DFT results

GaAlN2 in P3m1 was studied in PBE, where its lowest zone-centre optic mode frequency (negative when imaginary) equals 116.2 cm^-1, its one-third of the trace of the high-frequency dielectric tensor equals 5.198, its polarization-averaged long-wavelength refractive index equals 2.280 and its extraordinary minus ordinary refractive index equals 0.038. Experiment gives Al0.5Ga0.5N (alloy, P63mc) an electronic permittivity of 4.4 (film, in the basal plane, infrared ellipsometry).
CaAgGaSb2 in P3m1 (+2% (0001) biaxial strain, out-of-plane dimension fixed) was studied in PBEsol, where its density of states within about 0.2 eV of the Fermi energy equals 0.288 states/eV per atom, its strain energy equals 6.031 meV atom⁻¹ and its average in-plane stress (tensile positive) equals 1.896 GPa.
Within EAM (force field), CoAg2Cu in P2/m is found to have a GH of 42.83 GPa, a modulus of elasticity (Hill average) of 116.2 GPa, a Poisson's ratio (Hill) of 0.357, a longitudinal sound velocity vl (polycrystalline) of 4.473 km/s, a polycrystalline transverse sound velocity of 2.110 km/s and a Debye temperature (elastic) of 289.3 K.
Within mBJ, perovskite potassium trifluoronickelate ([110] axis strained uniaxially by -2.4%) (remark: doubtful) is found to have a CBM effective mass of 3.11 m_e.
Cd5S3Se2 in I-4m2 was studied in Stillinger-Weber (force field), where its incompressibility equals 58 GPa.
Within PBEsol, Ba2ZrTiO6 in P4/mmm (+2.4% (001) biaxial strain, out-of-plane dimension fixed) is found to have a calculated electronic band gap of 2.07 eV. In the lab, unstrained Ba2ZrTiO6 (alloy, Pm-3m) shows a band gap of 3.3 eV (diffuse reflectance).
Within B3LYP, w-indium mononitride is found to have a calculated electronic band gap of 0.97 eV. Experimentally, InN (P63mc) has a band gap of 0.7 eV (wurtzite, 298 K, approximate).
Within r2SCAN, Ba2MnInF9 in P2_1 is found to have a magnetic moment of 0.38 μ_B/atom.
Within HSE06@PBE, Sn4S5Se3 in Cm ((001) plane strained biaxially by -1.6%) is found to have a calculated minimum direct band gap of 1.128 eV. As measured, unstrained SnS1.25Se0.75 (alloy, P-3m1) has an optical gap of 1.71 eV (300 K, piezoreflectance).
titanium monosilicide in Cmmm ([100] axis strained uniaxially by -1%) was studied in PBEsol, where its volume per atom equals 14.1 A^3/atom.
Within vdW-DF-cx, InGaPSb in Pmm2 (remark: doubtful: the gap is so narrow that the bands may be crossed or inverted) is found to have a calculated minimum direct band gap of 0.289 eV.
Within vdW-DF-cx, cubic CsSnCl3 in Pm-3m is found to have a Poisson's ratio (Hill) of 0.306, a longitudinal sound velocity vl (polycrystalline) of 3.458 km/s, a polycrystalline transverse sound velocity of 1.828 km/s and a Debye temperature (elastic) of 186.4 K.
Within PET-OMAD-S+D3(BJ) (machine-learned potential), Sb4S3Se3 in P2/m is found to have a GH of 16.84 GPa and a modulus of elasticity (Hill average) of 44.92 GPa.
Within PBEsol, NbVN2 in P3m1 is found to have a volume per atom of 11.6 A^3/atom.
Within MACE-MPA-0 (machine-learned potential), Sc4InN5 in I4/m is found to have a lowest zone-centre optic mode frequency (negative when imaginary) of 163.1 cm^-1.
GeSnPSb in R3m was studied in RPBE, where its density of states within about 0.2 eV of the Fermi energy equals 0.245 states/eV per atom and its average band velocity magnitude at EF equals 5.527 10⁵ m/s.
BiSb3Se2Te4 in R3m was studied in PBE+D3(BJ), where its cell parameter a equals 4.218 Å, its unit cell dimension c equals 58.66 Å, its density ρ equals 6.850 g/cm3, its ⟨dNN⟩ equals 2.985 Å, its shortest Bi–neighbor distance in the first coordination shell equals 3.034 Å and its maximum first-shell Bi–neighbour separation r_max equals 3.085 Å.
Within PW91, Ni3Fe in Pmmn ([100], [001] shear strain component = +3%) is found to have a magnetic moment of 1.13 μ_B/atom. Experimentally, unstrained Ni3Fe (Cu3Au type, Pm-3m) has a saturation moment per atom of 1.2 μB (0 K, ordered state).
Within PBE, Ti3Nb3Al2C4 in P3m1 is found to have a volume per atom of 13.2 A^3/atom.
Within PBEsol, YNb in Cm is found to have a volume per atom of 23.5 A^3/atom.
FeCo5Pt6 in Cmmm ((001) plane strained biaxially by +3%) was studied in PBE, where its magnetic moment equals 1.23 μ_B/atom.
Within LDA+SOC, Ge2N2O in Cmc21 (-1.5% uniaxial strain along [001]) is found to have a calculated electronic band gap of 2.90 eV.
Within PBE+D3(BJ), In6Ga2Se5S3 in P3m1 (+1.5% uniaxial strain along [1-100]) is found to have a volume per atom of 27.0 A^3/atom.
A 2D sheet of WNBr was studied in PBEsol, where its density of states within about 0.2 eV of the Fermi energy equals 0.490 states/eV per atom.
LiCuS in F-43m (at a pressure of 12 GPa) was studied in GW (G₀W₀@PBE), where its calculated electronic band gap equals 1.98 eV. Experimentally, LiCuS (phase not stated) has an optical gap of 2.0 eV (indirect transition assumed, sputtered film, optical transmission and reflection).
Within PBEsol0, HgZn2SeTe2 in P3m1 is found to have a calculated minimum direct band gap of 0.452 eV.
Within HSE06@PBE, HgZn7SeTe7 in Pm (+2% uniaxial strain along [001], other dimensions held) is found to have a calculated electronic band gap of 1.19 eV.
Within PBE0, Ce2SnSiO8 in I-4m2 ((110) plane strained biaxially by -1%) is found to have a calculated minimum direct band gap of 3.735 eV.
Within PBEsol, cubic perovskite lead metastannate in Pm-3m is found to have a density ρ of 9.142 g/cm3, a ⟨dNN⟩ of 2.209 Å, a cell parameter a of 4.080 Å and a ⟨d⟩ from the Sn site to its 6 NNs of 2.040 Å. Experimentally, PbSnO3 (phase not stated) has a density of 8.1 g/cm³.
Within PET-OMat-S (machine-learned potential), Cu2InGaO4 in P-3m1 ((10-10) plane strained biaxially by +1.6%) is found to have a strain energy of 5.270 meV atom⁻¹ and an average in-plane stress (tensile positive) of 4.085 GPa.
LuBi2O4Cl in P4/mmm (-1.5% (001) biaxial strain, out-of-plane dimension fixed) was studied in HSE06@PBE, where its calculated electronic band gap equals 2.65 eV.
rhodochrosite (MnCO3) in R-3c (+0.5% uniaxial strain along [11-20]) was studied in PBEsol, where its cell parameter a equals 4.746 Å, its unit cell dimension c equals 15.37 Å, its density ρ equals 3.808 g/cm3, its ⟨dNN⟩ equals 1.467 Å, its shortest Mn–neighbor distance in the first coordination shell equals 2.163 Å and its maximum first-shell Mn–neighbour separation r_max equals 2.172 Å. As measured, unstrained MnCO3 (rhodochrosite, R-3c) has a = 4.777, c = 15.66 Å (synthetic) and a density of 3.6 g/cm³.